When ordered Sn<sub>0.5</sub>Ge<sub>0.125</sub>Si<sub>0.375</sub> in No. 6 (-1% uniaxial deformation along [010]) is calculated with PET-OMAD-S (machine-learned potential), the atomic volume is 27 Å³ per atom.

When ScFeO<sub>3</sub> in No. 9 is calculated with r2SCAN, the largest on-site spin moment is 4.030 Bohr magnetons. As measured, ScFeO3 (R3c) has an ordered moment of 3.71 μB (for Fe, roughly, at 5 K).

We ran r²SCAN+rVV10 on TiMo in No. 65 and found that its DOS near E<sub>F</sub> (about ±0.2 eV) is 1.122 states/eV per atom and its Fermi-surface average of v<sub>F</sub> is 4.599 10⁵ m/s.

We ran PBE on ordered Sb<sub>2</sub>Se<sub>0.75</sub>Te<sub>0.25</sub> in No. 156 (-1.2% biaxial strain parallel to (0001)) and found that its energy difference ΔE with respect to the unstrained lattice is 1.682 meV/atom and its half-trace of the in-plane stress tensor (compression negative) is -0.794 GPa.

When barium calcium tungstate (Ba<sub>2</sub>CaWO<sub>6</sub>) in No. 87 is calculated with PBEsol, the atomic volume is 15 Å³ per atom. Experiment gives it a volume of 14.81 Å³/atom (diffraction).

When Sc2AlN3 in C2/m is calculated with LDA, the theoretical bandgap energy is 0.3 eV.

We ran PBE on PdNiGe in No. 156 (+1.6% biaxial strain parallel to (0001)) and found that its a-axis lattice constant is 4.133 Å, its cell parameter along the c axis is 5.745 Å, its D<sub>calc</sub> is 9.291 g/cc, its average distance from each atom to its closest neighbor is 2.456 Å, its shortest bond length from Pd to its first coordination sphere is 2.444 Å and its longest Pd–neighbour distance in the first coordination sphere is 3.137 Å. When unstrained PdNiGe (PbFCl type, P4/nmm) is measured, the density is 9.74 g/cm³ (X-ray density, X-ray diffraction).

We ran PBEsol on Ba<sub>2</sub>ZrPbO<sub>6</sub> in No. 225 ((111)-plane biaxial strain: +2%, cell clamped out of plane) and found that its static dielectric constant is 80.